Computed values

Formula	Space group	System	Theory	Remark	Result	measured
In2Te3	Imm2	-	HSE06	-	lattice constant a 4.418 angstrom; length of lattice vector b 13.334 angstrom; c-axis length 6.343 angstrom	-
Bi2Ga4O9	Pbam	-	revPBE+D3	-	lattice constant a 7.957 angstrom; length of lattice vector b 8.380 angstrom; c-axis length 5.959 angstrom	a = 7.93, b = 8.31, c = 5.92 Å (diffraction, on the paper's own axes)
L12 NbRh3	-	-	PBE0	-	formation energy from the elements -0.75 eV atom⁻¹	-
tetragonal SrMoO4	-	using the r²SCAN-relaxed structure	mTASK	-	calculated direct gap Eg^dir 4.86 eV	-
Tl	P63/mmc	-	r2SCAN+rVV10	-	V/N 29.0 A^3/atom	volume = 28.04 Å³/atom (5 K, diffraction)
Ti3AlC2	P63/mmc	-	OFR2	-	bulk modulus 168 GPa	bulk modulus = 165 GPa (sound velocities)
cubic GeTe	Fm-3m	-	HSE06, corrected for spin-orbit coupling	-	formation energy from the elements -0.02 eV atom⁻¹	GeTe (R3m): formation enthalpy = -7.8 kcal/mol, or -0.169 eV/atom (298 K)
crednerite CuMnO2	-	-	BLYP	-	V/N 12.4 A^3/atom	volume = 11.38 Å³/atom (diffraction)
paraelectric SbSI	Pnma	-	MS2, Reuss's bound, as under hydrostatic pressure	-	bulk modulus 12 GPa	-
MnV2O4	Fd-3m	-	PBE+U	-	isotropic shear modulus 55.5 GPa; polycrystalline Young's modulus E 149 GPa; effective isotropic Poisson ratio 0.343; single-crystal elastic constant C11 231 GPa; single-crystal elastic constant C12 109 GPa; single-crystal elastic constant C13 133 GPa	-
B1 KCl	-	-	revPBE+D3	of the electrons alone, at long wavelengths	n 1.51; n_max − n_min 0.000	refractive index = 1.4904 (at 589 nm, 293 K, relative to air)
NaH3Se2O6	P21/c	-	r2SCAN	-	V/N 12.0 A^3/atom	-
hcp Hf	P63/mmc	-	RPBE	-	isotropic shear modulus 55.8 GPa; polycrystalline Young's modulus E 142 GPa; effective isotropic Poisson ratio 0.269; single-crystal elastic constant C11 175 GPa; single-crystal elastic constant C12 65.9 GPa; single-crystal elastic constant C13 62.3 GPa	shear modulus = 54.7 GPa (298 K, ultrasonic interferometry), Young's modulus = 138 GPa (hcp, 294 K), Poisson's ratio = 0.289 (hcp), C11 = 185.9 GPa (hcp, single crystal, 173 K, contains 4.1 mass% Zr), C12 = 77.2 GPa (α, hcp, single crystal, 298 K, adiabatic), C13 = 66.1 GPa (hcp, single crystal, 298 K, contains 4.1 mass% Zr)
BaMnO3	P63mc	-	rev-vdW-DF2	-	formation energy from the elements -2.51 eV atom⁻¹	-
rhombohedral B4C	-	-	PBEsol	-	formation energy from the elements -0.03 eV atom⁻¹	formation enthalpy = -71.1 kJ/mol (298.15 K)
Na3WO4Cl	P4/nmm	-	r2SCAN	-	calculated direct gap Eg^dir 5.32 eV	-